* O3PdSr in P6322: SG4 low-frequency dielectric constant 11.0
* Ba4Po3S in Pm-3m: r2SCAN meta-GGA mean atomic volume 43.6 Å³/atom
* K2O4SiSr in I-42m: B3LYP calculated direct band gap 5.375 eV
* Al2InP3 in P6322, -3.6% biaxial strain in the (10-10) plane: TM calculated band gap 0.00 eV
* Ba2O3Sr in P-3m1: DFT (PBEsol) (remark: without LO-TO splitting) ω_max(Γ) 406 cm^-1
* tin(II) telluride in Pnma, -3% biaxial strain in the (100) plane: rVV10 mean atomic volume 32.4 Å³/atom [lab value: unstrained SnTe (Fm-3m): volume = 31.11 Å³/atom (diffraction)]
* AuBa2BrO2 in R-3m: r2SCAN meta-GGA effective mass of electrons 0.65 m_e
* AuCdNiSr in R3m, +4.5% biaxial strain in the (11-20) plane: SevenNet-l3i5 (machine-learned potential) mean atomic volume 25.2 Å³/atom
* AuScSn in P63mc: r2SCAN meta-GGA density 9.296 g/cm3, avg. NN distance rNN 2.783 Å, cell length a 4.543 Å, c-axis length 7.207 Å, average Au-site bond length (7 nearest neighbors) 2.800 Å
* B2 CoHf in Pm-3m: optPBE-vdW (remark: not the ground state; without LO-TO splitting) ω_max(Γ) 169 cm^-1
* GeS2 in I-42d, +2.4% uniaxial strain along [110]: MACE-MPA-0 (machine-learned potential) (remark: without LO-TO splitting) ω_max(Γ) 352 cm^-1
* BeHg3Te4 in P3m1: r2SCAN meta-GGA lowest zone-center optical phonon frequency (negative if imaginary) 14.92 cm^-1
* Cu2SrTe2 in I4/mmm: HSE12s+SOC lowest zone-center optical phonon frequency (negative if imaginary) 51.03 cm^-1
* AlCdInSe3Te in P1, +1.2% uniaxial strain along [100]: PBEsol+D3(BJ) calculated direct band gap 1.201 eV
* PtTe in R-3m, +1.6% biaxial strain in the (0001) plane: r2SCAN+D3(BJ) density of states N(E) averaged over approximately EF ± 0.2 eV 0.451 states/eV per atom, average electron speed at the Fermi level 8.200 10⁵ m/s, strain energy 5.840 meV per atom, mean in-plane normal stress in the tension-positive convention 2.554 GPa
* Hg4SSe2Te in Pmm2: HSE06 hybrid DFT enthalpy of formation -0.28 eV per atom
* Cl6PtS2 in P-1, at 4 GPa: rVV10 (remark: without LO-TO splitting) ω_max(Γ) 455 cm^-1
* MoRuVW in F-43m: MS2 enthalpy of formation -0.08 eV per atom
* Cu2Pt in Fm-3m: r2SCAN meta-GGA enthalpy of formation 0.26 eV per atom
* CsIF in I4/mmm: DFT-LDA effective mass of electrons 0.79 m_e
* Mo2Ru in I4/mmm, on the lattice of Ta2Ru: PET-MAD-S 1.6 (machine-learned potential) lowest zone-center optical phonon frequency (negative if imaginary) 116.3 cm^-1
* CHf2Zr2 in P-3m1: r2SCAN meta-GGA density 9.546 g/cm3, avg. NN distance rNN 2.626 Å, cell length a 3.251 Å, c-axis length 10.48 Å, average C-site bond length (6 nearest neighbors) 2.273 Å
* AgAlB4 in Immm: DFT (PBEsol) lowest zone-center optical phonon frequency (negative if imaginary) -52.19 cm^-1
* Ba2OP2Sr2 in I4/mmm, +2% biaxial strain in the (001) plane: rSCAN calculated direct band gap 0.923 eV